First-principles data

Q: What does DFT-r2SCAN give for tetragonal Fe3N2 [I4/mmm, #139] (+1.5% uniaxial strain parallel to [100]) (remark: not the ground state; doubtful: the cells may be in different spin or electronic states, so their differences needn't come from the stated change)?
A: The unit-cell parameter c is 11.62 angstrom, the mass density is 6.569 g/cm^3, the average nearest-neighbour interatomic distance is 1.934 angstrom, the shortest bond length from Fe to its first coordination sphere is 1.848 angstrom, the distance from Fe to its farthest first-shell neighbor is 2.089 angstrom and the average strain perpendicular to the loading direction is -0.474 %.

Q: What does DFT-r2SCAN give for wurtzite zinc(II) oxide [P6_3mc, #186] ((10-10) plane strained biaxially by -0.75%)?
A: The unit-cell parameter c is 5.172 angstrom, the mass density is 5.758 g/cm^3, the average nearest-neighbour interatomic distance is 1.966 angstrom, the shortest bond length from Zn to its first coordination sphere is 1.966 angstrom, the distance from Zn to its farthest first-shell neighbor is 1.975 angstrom and the lattice strain Δd/d0 of the (10-10) planes is 0.869 %.
When unstrained ZnO (hexagonal, P63mc) is measured, the density is 5.606 g/cm³ (293 K). When unstrained ZnO (wurtzite, P63mc) is measured, a = 3.25, c = 5.206 Å (powder, biosynthesised at pH 12, crystallite size about 15 nm, X-ray diffraction).

Task: estimate the DFT-PBEsol result for tetragonal YbCs2Cl4 [I4/mmm, #139] ((001) plane strained biaxially by +1.5%).
Answer: unit-cell parameter c 16.88 angstrom, mass density 3.996 g/cm^3, average nearest-neighbour interatomic distance 2.870 angstrom and lattice strain Δd/d0 of the (001) planes -0.673 %

Q: What does DFT-r2SCAN give for rhombohedral TaBi2NaO6 [R3, #146] ((10-10) plane strained biaxially by -1.5%)?
A: The unit-cell parameter c is 14.42 angstrom, the mass density is 8.440 g/cm^3, the average nearest-neighbour interatomic distance is 2.077 angstrom, the shortest bond length from O to its first coordination sphere is 1.915 angstrom, the distance from O to its farthest first-shell neighbor is 2.436 angstrom and the lattice strain Δd/d0 of the (10-10) planes is 1.621 %.

Q: What does DFT-r2SCAN give for tetragonal SnSrK2Te4 [I-42m, #121] (+0.75% uniaxial strain parallel to [100])?
A: The unit-cell parameter c is 8.062 angstrom, the mass density is 4.416 g/cm^3, the average nearest-neighbour interatomic distance is 3.039 angstrom, the shortest bond length from K to its first coordination sphere is 3.538 angstrom, the distance from K to its farthest first-shell neighbor is 4.324 angstrom and the average strain perpendicular to the loading direction is -0.112 %.

Task: estimate the DFT-r2SCAN result for CaCu2SiS4 [I-42m] (-0.8% uniaxial strain along [100]).
Answer: unit-cell parameter c 9.140 angstrom, mass density 3.428 g/cm^3, average nearest-neighbour interatomic distance 2.255 angstrom, shortest bond length from Si to its first coordination sphere 2.127 angstrom, distance from Si to its farthest first-shell neighbor 2.127 angstrom and average strain perpendicular to the loading direction 0.431 %

Task: estimate the DFT-r2SCAN result for A7 antimony ((10-10) plane strained biaxially by -3%).
Answer: unit-cell parameter c 11.27 angstrom, mass density 6.637 g/cm^3, average nearest-neighbour interatomic distance 2.885 angstrom, shortest bond length from Sb to its first coordination sphere 2.885 angstrom, distance from Sb to its farthest first-shell neighbor 3.398 angstrom and lattice strain Δd/d0 of the (10-10) planes 2.524 %
Experimentally, unstrained Sb (hexagonal axes, R-3m) has a = 4.296, c = 11.24 Å (x-ray diffraction). Experimentally, unstrained Sb (α, R-3m) has a density of 6684 kg/m³, or 6.684 g/cm³ (293 K).

Task: estimate the DFT-r2SCAN result for CrMn2Ni [P4/mmm] (+1.5% uniaxial strain along [100]) (remark: doubtful).
Answer: unit-cell parameter c 5.804 angstrom, mass density 6.968 g/cm^3, average nearest-neighbour interatomic distance 2.561 angstrom, shortest bond length from Ni to its first coordination sphere 2.547 angstrom, distance from Ni to its farthest first-shell neighbor 3.045 angstrom and average strain perpendicular to the loading direction -0.516 %

Task: estimate the DFT-HSE06 result for tetragonal CdCuAgSiSe4 [I-4, #82] (+3.6% uniaxial strain parallel to [110]).
Answer: unit-cell parameter c 11.16 angstrom, mass density 5.321 g/cm^3, average nearest-neighbour interatomic distance 2.410 angstrom, shortest bond length from Cu to its first coordination sphere 2.447 angstrom, distance from Cu to its farthest first-shell neighbor 2.447 angstrom and average strain perpendicular to the loading direction -1.235 %

Task: estimate the rVV10 result for Ge5SnS5Te [P3m1].
Answer: unit-cell parameter c 23.47 angstrom, mass density 4.260 g/cm^3, average nearest-neighbour interatomic distance 2.625 angstrom, shortest bond length from Sn to its first coordination sphere 2.939 angstrom and distance from Sn to its farthest first-shell neighbor 2.939 angstrom

Q: What does DFT-HSE06 give for tetragonal CuAg3Cl4 [I-42m, #121] ((100) plane strained biaxially by +1.2%)?
A: The unit-cell parameter c is 11.88 angstrom, the mass density is 4.279 g/cm^3, the average nearest-neighbour interatomic distance is 2.463 angstrom, the shortest bond length from Ag to its first coordination sphere is 2.620 angstrom, the distance from Ag to its farthest first-shell neighbor is 2.629 angstrom and the lattice strain Δd/d0 of the (100) planes is -2.087 %.

Task: estimate the DFT-r2SCAN result for rhombohedral potassium niobium oxide [R3m, #160] ((11-20) plane strained biaxially by +2%).
Answer: unit-cell parameter c 7.125 angstrom, mass density 4.466 g/cm^3, average nearest-neighbour interatomic distance 2.057 angstrom, shortest bond length from O to its first coordination sphere 1.867 angstrom, distance from O to its farthest first-shell neighbor 2.247 angstrom and lattice strain Δd/d0 of the (11-20) planes -1.122 %
In the lab, unstrained KNbO3 (orthorhombic, Amm2) shows a density of 4.617 g/cm³.

Task: estimate the DFT-PBEsol result for tetragonal SnGe7 [I-42m, #121] (remark: doubtful: the k-mesh, or the interpolation on it, may be too coarse).
Answer: unit-cell parameter c 5.796 angstrom

Q: What does DFT-PBEsol give for rhombohedral InTl2YCl6 [R3, #146] (remark: doubtful)?
A: The unit-cell parameter c is 19.27 angstrom.

Q: What does DFT-r2SCAN give for tetragonal Ga3BaSi [I4mm, #107] (remark: doubtful: two programs disagree under PBEsol)?
A: The unit-cell parameter c is 10.15 angstrom and the average nearest-neighbour interatomic distance is 2.751 angstrom.

Task: estimate the DFT-r2SCAN result for wurtzite gallium(III) phosphide ((10-10) plane strained biaxially by +0.75%).
Answer: unit-cell parameter c 6.384 angstrom, mass density 4.082 g/cm^3, average nearest-neighbour interatomic distance 2.361 angstrom, shortest bond length from Ga to its first coordination sphere 2.361 angstrom, distance from Ga to its farthest first-shell neighbor 2.382 angstrom and lattice strain Δd/d0 of the (10-10) planes -0.376 %
Experiment gives GaP (P63mc) a = 3.839, c = 6.34 Å (nanostructure, powder X-ray diffraction). Experiment gives unstrained GaP (cubic, F-43m) a density of 4.138 g/cm³ (300 K).